Simulation summary

WC predicts that D03 Cr3Al (space group Fm-3m) (remark: doubtful) has a mean density of states in a window of roughly ±0.2 eV centred on E_F of 0.395 states/eV per atom, a Fermi velocity averaged over the Fermi surface of 2.079 10⁵ m/s, a near-E_F spin polarization of -29.53 % and a largest on-site spin moment of 1.971 Bohr magnetons. PBE+U predicts that betaII-Li3VO4 has a theoretical band-gap energy of 4.26 eV. When Li3VO4 (Pmn21) is measured, the optical gap is 3.87 eV (single crystal, UV-visible transmission edge). DFT-r2SCAN predicts that SiO2 (space group P6_222) ([0001] axis strained uniaxially by +2%) has a conduction-band effective mass of 0.52 mₑ. Experimentally, SiO2 (amorphous) has an electron mass of 0.5 m_e (film, tunnelling effective mass, thermally grown thin oxide, Fowler-Nordheim tunnelling). DFT-PBEsol predicts that BaNaSi4 (space group P2/m) has a formation energy per atom of -0.18 eV atom⁻¹. DFT-PBEsol gives zinc-blende InN (biaxial ε_∥ = -1.6%, (001) plane) an atomic volume of 15.3 Å³/atom. Measurements on unstrained InN (P63mc) find a volume of 15.39 Å³/atom (diffraction). DFT-PBEsol predicts that B3 AlSb (+2.4% (111) biaxial strain, out-of-plane dimension fixed) has a conduction-band effective mass of 0.16 mₑ. As measured, unstrained AlSb (F-43m) has an electron mass of 0.3 m_e (optical). SevenNet-l3i5 (machine-learned potential) predicts that MgCdTi2O6 (space group R3) ([1-100] axis strained uniaxially by +2.4%) has a total energy per atom referenced to zero strain of 3.796 meV per atom and a σ_uniaxial (tensile > 0) of 4.464 GPa. DFT-PBEsol predicts that Sr2InTaO6 (space group I4/m) (remark: without LO-TO splitting) has a highest Γ-point phonon frequency of 815 1/cm. DFT-PBEsol gives an atomically thin sheet of CrCl3 (biaxially strained in plane by +2%) a lowest Γ-point phonon frequency excluding acoustic modes (imaginary reported as negative) of 103.0 1/cm. DFT-PBE gives AlB5N6 (space group P3m1) ([1-100] axis strained uniaxially by +1%) an atomic volume of 6.8 Å³/atom. PET-MAD-S 1.6 (machine-learned potential) gives stannite Cu2CdSnSe4 (space group I-42m) (biaxial ε_∥ = +1%, (001) plane) a total energy per atom referenced to zero strain of 0.843 meV per atom and a half-trace of the in-plane stress tensor (compression negative) of 0.555 GPa. DFT-r2SCAN gives MnS2 (space group Pa-3) a mean density of states in a window of roughly ±0.4 eV centred on E_F of 0.183 states/eV per atom, a near-E_F spin polarization of -86.90 % and a largest on-site spin moment of 1.175 Bohr magnetons. In experiments on MnS2 (pyrite, Pa-3), the ordered moment is 5 μB (for Mn). PBE+D3(BJ) predicts that WMo2TiSe8 (space group P-6m2) has a formation energy per atom of -0.72 eV atom⁻¹. DFT-PBE predicts that TiPt (space group Pm-3m) (using the HfPt cell parameters) has a theoretical band-gap energy of 0.00 eV. DFT-PBE predicts that RbAlO2 (space group Fd-3m) has an atomic volume of 16.7 Å³/atom. Experimentally, it has a volume of 15.47 Å³/atom (diffraction). PET-OMAD-S+D3(BJ) (machine-learned potential) predicts that ordered WSe0.5Te1.5 (space group P3m1) (at p = 4.5 GPa) has a lowest Γ-point phonon frequency excluding acoustic modes (imaginary reported as negative) of 38.95 1/cm. DFT-r2SCAN gives HgZnSeTe (space group P3m1) (biaxial ε_∥ = +3%, (11-20) plane) (remark: without LO-TO splitting) a highest Γ-point phonon frequency of 186 1/cm. r2SCAN+SOC predicts that Ti3SiC4 (space group P-43m) has an atomic volume of 12.4 Å³/atom. PBE+U predicts that GdOs2B2 (space group Fddd) has a formation energy per atom of -0.43 eV atom⁻¹. AM05 gives In3Al2BP6 (space group Cm) a formation energy per atom of -0.18 eV atom⁻¹. DFT-PBEsol predicts that Co2FeAl (space group Cmcm) has a mean density of states in a window of roughly ±0.4 eV centred on E_F of 0.463 states/eV per atom, a near-E_F spin polarization of 0.41 %, a largest on-site spin moment of 2.772 Bohr magnetons and an energy relative to the Cmmm ordering with 50% unlike pairs of -12.87 meV per atom. In experiments on CoFe0.5Al0.5 (Pm-3m), the ordered moment is 2.68 μB (film, 10 nm, for Fe, 300 K, XMCD sum rules). PET-OMat-S (machine-learned potential) predicts that ScAuZn (space group Cmcm) has an atomic volume of 18.5 Å³/atom. DFT-PBE gives AgSbSe2 (space group P4/mmm) a mean density of states in a window of roughly ±0.2 eV centred on E_F of 0.290 states/eV per atom. r2SCAN+rVV10 gives MgRuO3 (space group Pnma) (remark: doubtful: it includes the strain energy of another functional's geometry) a formation energy per atom of -1.90 eV atom⁻¹.